Simulation summary

barium titanium selenide (space group Cc, monoclinic)
functional: r²SCAN+rVV10 shifted to the HSE06 gap
refractive index at long wavelengths: 3.34
electronic permittivity: 11.2
refractive index at 589 nm: 3.44
birefringence at long wavelengths: 0.599
birefringence at 589 nm: 0.219
onset of direct absorption at 1 per μm: 0.95 eV
lab value: BaTiSe3 (P31c): refractive index = 3.2 (in the basal plane, polarised FTIR with ellipsometry)

Bi2 Ca1 O6 Ru1 (space group C2, monoclinic)
functional: r²SCAN
elastic constant (C11): 181 GPa
elastic constant (C12): 29.6 GPa
elastic constant (C13): 36.3 GPa
elastic constant (C22): 81.1 GPa
elastic constant (C23): 33.9 GPa
elastic constant (C33): 110 GPa

C3 Ta4 Y2 Zn3 (space group C2/c, monoclinic)
functional: r²SCAN
electrons per atom (filled shells, Y 4d): 2.3
band centre from the Fermi level (filled shells, Y 4d): -2.63 eV
electrons per atom (filled shells, Ta 5d): 4.0
band centre from the Fermi level (filled shells, Ta 5d): -2.97 eV
electrons per atom (filled shells, Zn 3d): 9.9
band centre from the Fermi level (filled shells, Zn 3d): -7.11 eV

Mn1 Rh2 Sr2 (space group Immm, orthorhombic)
functional: r²SCAN
bulk modulus: 63 GPa

Al1 B4 Na3 O9 (space group P21/m, monoclinic)
functional: r²SCAN
distance to the next valence band: 0.06 eV

nickel(II) selenate (space group C2/c, monoclinic)
functional: HSE
sizes of the largest moments within atomic spheres (Ni): 1.71 μB

PdAu2 (space group I4/mmm)
functional: r²SCAN
resistivity times mean free path along worst axis: 11.1 ×10⁻¹⁶ Ω m²

Al1 Co1 Ti1 V1 (space group F-43m, cubic)
functional: r²SCAN
electron density of states mass: 9.2 m_e
effective density of conduction states at 300 K: 7e+20 per cm³
distance to the next conduction band of its spin: 0.00 eV
distance to the conduction bottom of the other spin: 0.03 eV
hole mass: 0.89 m_e
hole density of states mass: 1.1 m_e

Au2 Ca1 Sb2 Sr1 (space group P-3m1, trigonal)
functional: HSE
calculated band gap with spin-orbit coupling: 0.00 eV

Cs2 O12 U1 W3 (space group P2/m, monoclinic)
functional: HSE
calculated band gap: 0.00 eV

Ba1 Co1 O6 Te1 (space group C2, monoclinic)
functional: HSE
calculated band gap: 3.14 eV

Gd3 In3 Pt2 (space group P-62m, hexagonal)
functional: r²SCAN
resistivity times mean free path along worst axis: 37.8 ×10⁻¹⁶ Ω m²